Q: What does r2SCAN give for NaAlSi (space group P4/nmm, tetragonal)?
A: The average volume per atom is 20.6 Å3/atom.
In the lab, NaAlSi (P4/nmm) shows a volume of 21.03 Å³/atom (diffraction).

Task: estimate the r2SCAN+rVV10 result for Lu2CdTe4 (space group Fd-3m, cubic).
Answer: magnetic moment 0.00 μ_B/atom

Task: estimate the r2SCAN+rVV10 result for KAg3S2 (space group P-3m1, trigonal).
Answer: calculated min. direct gap 2.34 eV

Task: estimate the r2SCAN+rVV10 result for LiTlBi2 (space group P4/mmm, tetragonal).
Answer: calculated band gap 0.00 eV

Q: What does r2SCAN+rVV10 give for CuBr2 (space group C2/m)?
A: The ΔEf is -0.42 eV per atom.
In experiments on it, the formation enthalpy is -141.9 kJ/mol, or -0.4902 eV/atom (298 K).

Task: estimate the a learned potential, which relaxed it where DFT didn't result for TiCu2Si2 (space group I4/mmm, tetragonal).
Answer: equilibrium volume predicted by a machine-learned interatomic potential 13.49 Å3/atom, energy of formation from structural optimisation using only a machine-learning force field -0.236 eV per atom and MLIP E_hull (MLIP-relaxed structure) 91 meV/atom

Q: What does r2SCAN give for Zr3Mo2Al3B (space group P6_3/mcm, hexagonal)?
A: The ΔEf is -0.49 eV per atom.

Q: What does r2SCAN's bands fitted to HSE06's (with spin-orbit coupling) give for Sr2BeN2 (space group I4/mmm, tetragonal) (temperature: 300, bands: hse06, carriers: holes, doping: 19)?
A: The electronic band gap used (HSE06 hybrid functional, spin-orbit effects included) is 1.82 eV.